Simulation summary

In the lab, Hf (P63/mmc) shows a shear modulus of 56 GPa (293 K), a Young's modulus of 137.9 GPa (typical value, varies with source and treatment), a Poisson's ratio of 0.26 (293 K) and a longitudinal speed of sound of 3840 m/s (polycrystal). In the lab, Hf (hcp, P63/mmc) shows a transverse speed of sound of 2000 m/s. At the PET-OMAD-S (machine-learned potential) level, face-centered cubic Hf shows a shear modulus (VRH average) of 29.94 GPa, an isotropic Young's modulus in the Voigt–Reuss–Hill (VRH) scheme of 82.35 GPa, a total energy relative to the hexagonal close-packed (A3) phase of 61.66 meV per atom, a Poisson's ratio from the Hill-averaged bulk and shear moduli of 0.375, a vL (polycrystal) of 3.308 km/s and a polycrystalline shear wave velocity of 1.478 km/s.
At the GGA-PBEsol level, ordered CoGe0.25Si0.75 (space group R3) shows a shear modulus (VRH average) of 116.1 GPa, an isotropic Young's modulus in the Voigt–Reuss–Hill (VRH) scheme of 297.5 GPa, a c11 of 382.0 GPa, a c12 of 147.9 GPa, a c13 of 148.8 GPa and a c33 of 385.2 GPa.
According to GGA-PBEsol, B1 SrSe has a shear modulus (VRH average) of 29.22 GPa, an isotropic Young's modulus in the Voigt–Reuss–Hill (VRH) scheme of 72.17 GPa, a c11 of 106.7 GPa, a c12 of 14.74 GPa, a c44 of 21.38 GPa and a maximum phonon frequency at Γ (simulation cell) of 149.0 1/cm.
At the PET-OMat-S+D3(BJ) (machine-learned potential) level, HgZn2SeTe2 (space group I-4m2) shows a shear modulus (VRH average) of 19.66 GPa, an isotropic Young's modulus in the Voigt–Reuss–Hill (VRH) scheme of 52.01 GPa, a c11 of 80.63 GPa, a c12 of 24.94 GPa, a c13 of 40.74 GPa and a c33 of 65.70 GPa.
At the PET-OMAD-S (machine-learned potential) level, Ti3InGe (space group Pm-3m) shows a shear modulus (VRH average) of 27.98 GPa, an isotropic Young's modulus in the Voigt–Reuss–Hill (VRH) scheme of 76.55 GPa, a c11 of 232.7 GPa, a c12 of 28.39 GPa, a c44 of 6.88 GPa and a Poisson's ratio from the Hill-averaged bulk and shear moduli of 0.368.
At the GGA-PBEsol level, AlBAs2 (space group P-4m2) shows a shear modulus (VRH average) of 61.50 GPa, an isotropic Young's modulus in the Voigt–Reuss–Hill (VRH) scheme of 152.0 GPa, a c11 of 185.7 GPa, a c12 of 27.60 GPa and a c13 of 62.80 GPa.
At the PET-OMAD-S (machine-learned potential) level, YRh3C (space group Pm-3m) shows a shear modulus (VRH average) of 79.84 GPa, an isotropic Young's modulus in the Voigt–Reuss–Hill (VRH) scheme of 212.0 GPa, a c11 of 324.1 GPa, a c12 of 145.7 GPa, a c44 of 74.14 GPa and a Poisson's ratio from the Hill-averaged bulk and shear moduli of 0.328.
At the PET-OMAD-S (machine-learned potential) level, LiMgPdSn (space group F-43m) shows a shear modulus (VRH average) of 34.66 GPa, an isotropic Young's modulus in the Voigt–Reuss–Hill (VRH) scheme of 90.45 GPa, a c11 of 95.02 GPa, a c12 of 68.47 GPa, a c44 of 64.43 GPa and a Poisson's ratio from the Hill-averaged bulk and shear moduli of 0.305.
At the PET-OMAD-S (machine-learned potential) level, Sn2Si (space group I41/amd) shows a shear modulus (VRH average) of 24.48 GPa, an isotropic Young's modulus in the Voigt–Reuss–Hill (VRH) scheme of 65.25 GPa, a c11 of 117.9 GPa, a c12 of 37.52 GPa, a c13 of 42.64 GPa and a c33 of 104.3 GPa.
At the GGA-PBE level, CaMgS2 (space group P4/mmm) shows a shear modulus (VRH average) of 43.03 GPa, an isotropic Young's modulus in the Voigt–Reuss–Hill (VRH) scheme of 105.2 GPa, a maximum phonon frequency at Γ (simulation cell) of 308.3 1/cm, an energy relative to the composition-weighted average of CaS and MgS in their Fm-3m forms of 71.37 meV per atom, a Poisson's ratio from the Hill-averaged bulk and shear moduli of 0.223 and a vL (polycrystal) of 6.859 km/s.
At the PET-OMAD-S (machine-learned potential) level, HfS2 (space group P2_1/c) shows a shear modulus (VRH average) of 43.10 GPa, an isotropic Young's modulus in the Voigt–Reuss–Hill (VRH) scheme of 106.8 GPa, a Poisson's ratio from the Hill-averaged bulk and shear moduli of 0.238, a vL (polycrystal) of 4.256 km/s, a polycrystalline shear wave velocity of 2.494 km/s and a Debye temperature derived from elastic moduli of 306.5 K.
At the GGA-PBEsol level, AlP (space group I-4m2) shows a shear modulus (VRH average) of 46.00 GPa, an isotropic Young's modulus in the Voigt–Reuss–Hill (VRH) scheme of 117.3 GPa, a maximum phonon frequency at Γ (simulation cell) of 435.1 1/cm, a Poisson's ratio from the Hill-averaged bulk and shear moduli of 0.275, a vL (polycrystal) of 7.934 km/s and a polycrystalline shear wave velocity of 4.420 km/s.
According to MACE-MPA-0 (machine-learned potential), HfVWC2 (space group R3m) has a shear modulus (VRH average) of 98.02 GPa, an isotropic Young's modulus in the Voigt–Reuss–Hill (VRH) scheme of 261.2 GPa, a c11 of 418.1 GPa, a c12 of 166.8 GPa, a c13 of 190.0 GPa and a c33 of 412.1 GPa.
According to PET-OMAD-S (machine-learned potential), Pb2ZnTe3 (space group P-3m1) has a shear modulus (VRH average) of 12.22 GPa, an isotropic Young's modulus in the Voigt–Reuss–Hill (VRH) scheme of 33.61 GPa, a c11 of 55.13 GPa, a c12 of 41.63 GPa, a c13 of 34.37 GPa and a c33 of 76.18 GPa.
At the PET-OMAD-S (machine-learned potential) level, NaYS2 (space group R-3m) shows a shear modulus (VRH average) of 32.07 GPa, an isotropic Young's modulus in the Voigt–Reuss–Hill (VRH) scheme of 78.49 GPa, a c11 of 104.1 GPa, a c12 of 28.12 GPa, a c13 of 23.87 GPa and a c33 of 73.15 GPa.
At the PET-OMat-S (machine-learned potential) level, ZrNbMoC2 (space group R3m) shows a shear modulus (VRH average) of 105.1 GPa, an isotropic Young's modulus in the Voigt–Reuss–Hill (VRH) scheme of 269.6 GPa, a c11 of 392.6 GPa, a c12 of 101.2 GPa, a c13 of 130.2 GPa and a c33 of 352.4 GPa.
According to PET-OMAD-S (machine-learned potential), SrPd5 (space group P6/mmm) has a shear modulus (VRH average) of 54.35 GPa, an isotropic Young's modulus in the Voigt–Reuss–Hill (VRH) scheme of 142.5 GPa, a c11 of 179.1 GPa, a c12 of 82.89 GPa, a c13 of 95.65 GPa and a c33 of 239.8 GPa.
At the GGA-PBEsol level, MgZnO2 (space group R-3m) shows a shear modulus (VRH average) of 84.61 GPa, an isotropic Young's modulus in the Voigt–Reuss–Hill (VRH) scheme of 218.2 GPa, a c11 of 309.7 GPa, a c12 of 110.6 GPa and a c13 of 98.82 GPa.
According to PET-OMAD-S (machine-learned potential), NaZnF3 (space group Pm-3m) has a shear modulus (VRH average) of 31.25 GPa, an isotropic Young's modulus in the Voigt–Reuss–Hill (VRH) scheme of 83.14 GPa, a c11 of 145.7 GPa, a c12 of 49.55 GPa, a c44 of 23.27 GPa and a Poisson's ratio from the Hill-averaged bulk and shear moduli of 0.330.
In experiments on SiO2 (P3221), the shear modulus is 45 GPa (quartz, isotropic polycrystalline average), the Young's modulus is 75.8 GPa (quartz, single crystal, whisker, 2-10 micron), the C11 is 87 GPa (α quartz, single crystal), the C12 is 7 GPa (α quartz, single crystal) and the C13 is 11.93 GPa (α-quartz). At the GGA-PBEsol level, quartz (SiO2) (space group P3_221) shows a shear modulus (VRH average) of 39.46 GPa, an isotropic Young's modulus in the Voigt–Reuss–Hill (VRH) scheme of 83.81 GPa, a c11 of 75.32 GPa, a c12 of 5.51 GPa and a c13 of 8.47 GPa.
At the GGA-PBEsol level, TiPtSi (space group F-43m) shows a shear modulus (VRH average) of 73.89 GPa, an isotropic Young's modulus in the Voigt–Reuss–Hill (VRH) scheme of 195.0 GPa, a c11 of 246.9 GPa, a c12 of 147.1 GPa and a c44 of 96.15 GPa.
According to GGA-PBEsol, rock-salt BaTe has a shear modulus (VRH average) of 17.79 GPa, an isotropic Young's modulus in the Voigt–Reuss–Hill (VRH) scheme of 45.06 GPa, a c11 of 78.54 GPa, a c12 of 8.98 GPa, a c44 of 10.96 GPa and a maximum phonon frequency at Γ (simulation cell) of 103.1 1/cm.
According to GGA-PBEsol, MgCN2 (space group C2/m) has a shear modulus (VRH average) of 25.84 GPa, an isotropic Young's modulus in the Voigt–Reuss–Hill (VRH) scheme of 71.59 GPa, a maximum phonon frequency at Γ (simulation cell) of 2146 1/cm, a Poisson's ratio from the Hill-averaged bulk and shear moduli of 0.385, a vL (polycrystal) of 7.485 km/s and a polycrystalline shear wave velocity of 3.236 km/s.
Experiment gives SnO2 (P42/mnm) a Young's modulus of 263 GPa (298 K) and a Poisson's ratio of 0.29 (single crystal, Voigt-Reuss-Hill average of ultrasonic elastic constants). Experiment gives SnO2 (rutile, P42/mnm) a shear modulus of 101.67 GPa (298 K, Hill average from single-crystal constants, ultrasonic pulse). According to GGA-PBEsol, fluorite-type SnO2 has a shear modulus (VRH average) of 63.06 GPa, an isotropic Young's modulus in the Voigt–Reuss–Hill (VRH) scheme of 171.9 GPa, an energy relative to the rutile phase of 219.9 meV per atom, a Poisson's ratio from the Hill-averaged bulk and shear moduli of 0.363 and an electronic density of states near the Fermi level (within about 0.2 eV) of 0.010 states/eV per atom.